First-principles data

Formula  Symmetry  Case  Theory  Result  observed
Co7Fe9  Pm-3m, No. 221  -  PBE  density of states within about 0.4 eV of the Fermi level 0.666 states/eV per atom; spin polarisation near the Fermi level -36.20 %; largest spin moment on one atom 2.725 μB  -
Pt2Sn3  P63/mmc  neutral N interstitial, 30-atom cell  PBEsol  density of states within about 0.4 eV of the Fermi level 0.324 states/eV per atom  -
AlIr  P3m1, No. 156  ε_biaxial = -3%, strain plane (0001)  LDA  density of states within about 0.4 eV of the Fermi level 0.548 states/eV per atom  -
ordered AgMg1.5Zn0.5  P6_3/mmc, No. 194  -  r2SCAN  density of states within about 0.4 eV of the Fermi level 0.250 states/eV per atom; highest zone-centre vibration of the computed cell 413.1 cm⁻¹  -
PtPdSi2  Pmn21  (100) surface, 7.2 Å film  PBE  density of states within about 0.4 eV of the Fermi level 0.418 states/eV per atom  -
Ta5Ge3  Fmmm, No. 69  -  WC  density of states within about 0.4 eV of the Fermi level 0.378 states/eV per atom  -
TaHfC2  Cm, No. 8  -  PBE  density of states within about 0.4 eV of the Fermi level 0.256 states/eV per atom  -
NiCoTiSi6  P3m1, No. 156  substitutional Ru on the Co site, on 1 of 4 sublattice sites  PW91  density of states within about 0.4 eV of the Fermi level 0.333 states/eV per atom  -
Si7C  P-43m, No. 215  neutral C vacancy, 32 atoms/cell  optB88-vdW  density of states within about 0.4 eV of the Fermi level 0.252 states/eV per atom  -
Pd3MgN3F3  Pm, No. 6  -  LDA  density of states within about 0.4 eV of the Fermi level 0.412 states/eV per atom  -
ThCr2Si2-type Co2BaAs2  -  substitutional Zn on the Co site, 25% Zn doping  PBEsol  density of states within about 0.4 eV of the Fermi level 0.801 states/eV per atom; spin polarisation near the Fermi level -4.94 %; net spin moment of the cell 1.873 μB; largest spin moment on one atom 0.658 μB  -
Ni  Fm-3m  -  PBE  density of states within about 0.4 eV of the Fermi level 1.560 states/eV per atom; spin polarisation near the Fermi level -67.39 %; largest spin moment on one atom 0.618 μB; Drude plasma energy (mean over directions) 6.932 eV; resistivity times mean free path, ρλ (mean over directions) 4.181 10⁻¹⁶ Ω m²  ordered moment = 0.6 μB (for Ni, reduced to saturation at 0 K), plasma energy = 4.9 eV; Ni (Fm-3m): product of resistivity and mean free path = 18.3 10⁻¹⁶ Ω m² (film, 295 K, by Fuchs' model, Fuchs-Sondheimer fit of resistivity against thickness)